Computed values

crystal & space group & system & functional & remark & result & experiment \\
\hline
NaCl-type lutetium bismuthide & - & (001) slab, 6.1 Å thick & PBEsol & - & average nearest-neighbor distance 3.067 Å; film thickness (nucleus to nucleus) 3.591 Å; shortest nearest-neighbor distance 3.067 Å & - \\
TiNbO4 & #8 & - & r2SCAN & - & atomic volume 13 Å³ per atom & - \\
Al4PAs3 & #38 & point defect Vac_As^{0} (site 2 of 2), 32-site supercell, all Δμ = 0 relative to the elemental phases & PET-OMat-S (machine-learned potential) & - & defect formation enthalpy ΔHf 3.6 eV & - \\
SnHf2GeO8 & #71 & - & PBE & - & atomic volume 12 Å³ per atom & - \\
CdNaP & #186 & - & r2SCANh & - & theoretical max. energy gap near EF 1.009 eV; theoretical E_gap (HOMO-LUMO) 1.009 eV & - \\
α-quartz silicon dioxide & - & - & LDA & - & ΔEf -3.1 eV/atom & formation enthalpy = -910.94 kJ/mol (alpha, 298 K) \\
caesium selenide (Cs2Se) & #62 & - & r2SCAN & - & unit-cell parameter a 8.919 Å; lattice constant b 5.559 Å; unit-cell edge length c 10.88 Å & - \\
GaB2As3 & P3m1 & neutral H interstitial, 24-atom cell & r2SCAN & - & theoretical max. energy gap near EF 0.406 eV; theoretical E_gap (HOMO-LUMO) 0.000 eV & - \\
CdHgPCl & R3m & sheet, 3 layers & PBE+D3(BJ) & - & cleavage energy Ecl 0.3 J/m² & - \\
beta-AlGaO3 & #12 & - & PBE+D4 & - & theoretical smallest direct gap 2.994 eV & AlGaO3 (alloy, R-3c): band gap = 6.45 eV (film, XPS energy-loss onset) \\
Cd5SeTe4 & #8 & - & PBEsol & - & reciprocal of the direction-averaged inverse hole effective mass 0.127 m_0 & - \\
cubic gallium(III) nitride & - & point defect Sn_Ga, 1 out of 16 & PET-MAD-S 1.6 (machine-learned potential) & - & ΔE_sub 1.6 eV & - \\
GaCuSTe & #160 & (11-20) slab, 4.0 Å thick & AM05 & - & theoretical band-gap energy 1.8 eV & - \\
Pt3NiSi4 & P21/m & (010) surface, 7.1 Å film & r2SCAN & - & work function Φ 4.8 eV & - \\
SrBaGe2O6 & #123 & - & PBEsol & doubtful & density of states N(E) averaged over approximately EF ± 0.4 eV 0.029 states/eV per atom & - \\
GeSiO4 & #5 & (001) slab, 19.0 Å thick & PBE+D3(BJ) & - & ionization energy 8.3 eV & - \\
WZrN2 & #187 & (11-20) slab, 5.5 Å thick & PBE & - & density of states N(E) averaged over approximately EF ± 0.2 eV 0.215 states/eV per atom & - \\
TiSeTe & #156 & 2D sheet, 3 layers thick & PBE+D3(BJ) & - & cleavage energy Ecl 0.6 J/m² & - \\
parascandolaite (potassium magnesium trifluoride) & - & point defect Li_i^{0}, cell size N_atoms = 40 & B3LYP & doubtful & cell spin magnetic moment 0.484 μ_B; largest single-site spin moment (m_max) 0.007 μ_B & - \\
AlFeF5 & #71 & (100) slab, 5.4 Å thick & vdW-DF-C09 & - & magnetic moment 0.6 Bohr magnetons per atom & - \\
cubic perovskite cesium cadmium fluoride & #221 & point defect Ba_Cs, 1 out of 8 & PBE+D3(BJ) & doubtful & cell spin magnetic moment 0.007 μ_B; largest single-site spin moment (m_max) 0.000 μ_B & - \\
rock-salt indium(III) phosphide & - & point defect Si_P, 1 out of 16 & PBEsol & doubtful & density of states N(E) averaged over approximately EF ± 0.4 eV 0.494 states/eV per atom & - \\
MoWS3Se & #8 & 2D sheet, 2 layers thick & PBE & doubtful & conduction band minimum below the vacuum level 4.5 eV & - \\
W2MoS6 & #8 & 2D sheet, number of layers: 1 & LDA & - & conduction band minimum below the vacuum level 4.4 eV & - \\
Ga2NP & #156 & (11-20) slab, 5.3 Å thick & PBE+D3(BJ) & - & conduction band minimum below the vacuum level 4.3 eV & - \\
Bi2SSeTe & #160 & - & LDA & - & bulk modulus K 44 GPa & - \\
AlGa2InP2N2 & #6 & - & WC & - & theoretical band-gap energy 0.2 eV & - \\
RuTiSi & #62 & (001) slab, 3.6 Å thick & PBE & - & density of states N(E) averaged over approximately EF ± 0.2 eV 1.036 states/eV per atom & - \\
Ga4YLi & #187 & point defect Hf_Y, 25% Hf doping & rSCAN & doubtful & density of states N(E) averaged over approximately EF ± 0.4 eV 0.210 states/eV per atom & - \\
Ta2WVO8 & P2/m & - & PBEsol & - & theoretical band-gap energy 0.0 eV & - \\
GaAlIn4N6 & #8 & - & PET-OMat-S (machine-learned potential) & - & atomic volume 14 Å³ per atom & - \\
SnGeSb4Te8 & #2 & point defect Sb_Te^{0} (site 1 of 4), cell size N_atoms = 28 & PBE & - & density of states N(E) averaged over approximately EF ± 0.4 eV 0.423 states/eV per atom & - \\